DFT results

Compound  Space group  Case  Method  Remark  Result  observed
TiNbO4  Cmmm  (100) surface, 9.9 Å film  GGA-PBE  -  electron work function 4.92 eV  -
TiZrO4  I-4m2, tetragonal  (1 0 0) facet, 3.9 Å film  HSEsol  -  valence band maximum below the vacuum level 8.32 eV  -
TaVF  Cm  (010) surface, 7.6 Å film  LDA  -  surface energy 1.87 J/m²  -
ZnVZr  Imma, orthorhombic  -  GGA-PBE  -  electronic DOS in a window of about ±0.4 eV centered on the Fermi energy 1.141 states/eV per atom  -
HfMgP2  R-3m, rhombohedral  Se substituting for P (SeP), 1 in 14  GGA-PBE  doubtful: it includes the strain energy of another functional's geometry  energy of substitution -0.75 eV  -
tetragonal perovskite TiBaO3  -  neutral Ti-on-Ba antisite defect (TiBa), 40-atom cell, from the pure elements  PET-OMat-S (machine-learned potential)  -  formation enthalpy 2.08 eV  -
CrB4  Pnnm  S substituting for B (4-fold site), 6.25% S  GGA-PBEsol  -  electronic DOS in a window of about ±0.4 eV centered on the Fermi energy 0.270 states/eV per atom  -
MoNaO2  R-3m, rhombohedral  -  RPBE  doubtful: it includes the strain energy of another functional's geometry  E_f -1.51 eV/atom  -
InScN2  R-3m, rhombohedral  (10-10) facet, 3.8 Å film  MACE-MPA-0 (machine-learned potential)  -  surface energy 1.50 J/m²  -
Hf4CN2  I4/mmm, tetragonal  B substituting for N (BN), 1 in 10  LDA  -  electronic DOS in a window of about ±0.4 eV centered on the Fermi energy 0.423 states/eV per atom  -
graphite (C)  P63/mmc  sheet, 1 layer  LDA  doubtful  electron work function 4.48 eV  C (graphene, P63/mmc): work function = 4.34 eV (monolayer, film)
Ga2AlInSc4N8  P2/m, monoclinic  -  rev-vdW-DF2  doubtful: it includes the strain energy of another functional's geometry  energy relative to the composition-weighted average of Sc4InAl3N8 and Sc4InGa3N8 in their P2/m forms 2.326 meV atom⁻¹  -
GaYMg  P-62m, hexagonal  (10-10) facet, 18.5 Å film  GGA-PBEsol  doubtful: it includes the strain energy of another functional's geometry  surface energy 1.45 J/m²  -
YBiO2Te  I4mm, tetragonal  (1 0 0) facet, 5.8 Å film  LDA  -  average nearest-neighbor distance 2.373 angstrom; film thickness (nucleus to nucleus) 5.076 angstrom; minimum interatomic distance 2.078 angstrom  -
PbSiC2  P3m1, trigonal  neutral vacant C site (VC) (site 4 of 6), 36-atom cell  GGA-PBEsol  -  avg. 1NN radial relaxation around the defect (+ outward, − inward) 0.014 angstrom; maximum atomic displacement in the host lattice 0.323 angstrom  -
LiNbO3-type SnMnO3  -  -  r²SCAN  doubtful  electronic DOS in a window of about ±0.4 eV centered on the Fermi energy 0.036 states/eV per atom  -
AlSc2Ga3P3N3  Cm, monoclinic  -  LDA  doubtful: it includes the strain energy of another functional's geometry  energy relative to the composition-weighted average of Ga3Sc2AlN6 and Ga3Sc2AlP6 in their P31m forms -26.93 meV atom⁻¹  -
YB12  Fm-3m, cubic  (0 0 1) facet, 3.7 Å film  r²SCAN  -  electron work function 5.98 eV  YB12 (Fm-3m): work function = 4.59 eV (298 K)
AlAg  R-3m, rhombohedral  (10-10) facet, 5.9 Å film  PET-MAD-S 1.6 (machine-learned potential)  -  surface energy 1.01 J/m²  -
Sn2Pb2Se5S  -  two-dimensional crystal  SCAN  -  electronic DOS in a window of about ±0.4 eV centered on the Fermi energy 0.300 states/eV per atom  -
Al2SeS  P3m1, trigonal  -  PBE0@PBE  -  calculated width of the largest electronic gap close to EF 2.619 eV; calculated HOMO-LUMO gap 2.619 eV  -
CdHgSeTe  R3m, rhombohedral  (11-20) facet, 4.6 Å film  HSE06  -  E_vac − E_CBM 3.58 eV  -
Co3IrGeSi3  R3, rhombohedral  Cu substituting for Ir (CuIr), 1 in 4  GGA-PBEsol  -  energy of substitution 1.35 eV  -
In5AlN4P2  Cm  -  LDA  -  average volume per atom 17.0 Å3/atom  -
ZrTa4C5  R-3m  Hf substituting for Zr, 1 in 4  r²SCAN  doubtful  electronic DOS in a window of about ±0.4 eV centered on the Fermi energy 0.253 states/eV per atom  -
AlN  -  two-dimensional crystal  PBE+D3  -  max. Γ phonon freq. (computed cell) 863.5 1/cm  -
Ga4P2SbAs  I-4, tetragonal  -  GFN1-xTB (tight binding)  -  transverse wave speed cT in a polycrystalline solid 2.616 km/s; Debye temperature derived from elastic moduli 300.0 K  -
PdPtSbSn  P3m1, trigonal  (11-20) facet, 8.2 Å film  GGA-PBEsol  -  calculated Eg 0.00 eV  -
AlY3N4  P-43m, cubic  neutral vacant N site (VN), 32-atom cell, from the pure elements  GGA-PBE  doubtful: it includes the strain energy of another functional's geometry  formation enthalpy 2.78 eV  -
InN  F-43m, cubic  (1 1 0) facet, 10.6 Å film  MS2  -  calculated Eg 0.45 eV  bulk InN (zincblende, F-43m): band gap = 0.61 eV (direct)
Mo3TaS8  Pmm2, orthorhombic  neutral vacant S site (VS) (site 1 of 4), 24-atom cell, from the pure elements  PBE+D3(BJ)  -  formation enthalpy 3.47 eV  -
NiFeB2  Amm2, orthorhombic  (0 1 0) facet, 8.4 Å film  BLYP  -  magnetic moment 0.25 μ_B/atom  -